tetragonal MoPd<sub>2</sub> (space group I4/mmm)
functional: SCAN
calculated band gap: 0.0 eV

monoclinic InGa<sub>3</sub>N<sub>3</sub>As (space group Cm)
functional: LDA
DOS within ~0.2 eV of E<sub>F</sub>: 0.067 states/eV per atom

1T-VS2 (space group P-3m1), +1.2% uniaxial strain along [11-20]
functional: r2SCAN+D3(BJ)
DOS within ~0.2 eV of E<sub>F</sub>: 0.336 states/eV per atom
mean carrier speed at the Fermi energy: 1.369 10⁵ m/s
spin polarisation near the Fermi level: 79.57 %
largest atomic spin magnetic moment: 1.111 Bohr magnetons
total energy per atom referenced to zero strain: 0.961 meV atom⁻¹
applied uniaxial stress (σ > 0 for tension): 1.491 GPa

FePt2Pd (space group P4/mmm)
functional: PET-OMat-S (machine-learned potential)
remark: not the ground state
formation enthalpy: -0.2 eV/atom

monoclinic Ba<sub>2</sub>SiGeO<sub>6</sub> (space group P2<sub>1</sub>)
functional: PBEsol
average electronic part of the relative permittivity: 3.200
static refractive index n(0) averaged over directions: 1.789

tetragonal TaNiCuSi<sub>2</sub> (space group I-4m2)
functional: PBEsol
C<sub>33</sub>: 298.6 GPa
C<sub>44</sub>: 86.83 GPa
Poisson's ratio ν<sub>H</sub> in the Hill approximation: 0.337
longitudinal wave speed c<sub>L</sub> in a polycrystal: 5.709 km/s
speed of sound (shear waves, polycrystal): 2.830 km/s
Debye temperature from elastic constants: 403.7 K

trigonal ScAl<sub>3</sub>N<sub>4</sub> (space group P3m1), -1% isotropic strain within the (0001) plane
functional: HSE06
calculated min. direct gap: 4.182 eV

orthorhombic Zr<sub>2</sub>Pt (space group Immm)
functional: WC
DOS within ~0.4 eV of E<sub>F</sub>: 0.639 states/eV per atom

ScAl2N3 (space group I-4m2), -1% uniaxial strain along [001]
functional: HSE06
calculated band gap: 3.6 eV

rhombohedral Ga<sub>3</sub>AlB<sub>3</sub>N<sub>7</sub> (space group R3m)
functional: PBEsol
speed of sound (shear waves, polycrystal): 4.870 km/s
Debye temperature from elastic constants: 781.5 K

triclinic BiSbO<sub>4</sub> (bismuth antimonate) (space group P1)
functional: r2SCAN
mean atomic volume: 14 Å3/atom
experiment: BiSbO4 (C2/c): volume = 12.86 Å³/atom (293 K, diffraction)

BaHOCl (space group P63mc), on the lattice of BaHOBr
functional: SG4
remark: without LO-TO splitting
ω<sub>max</sub>(Γ): 3680 cm-1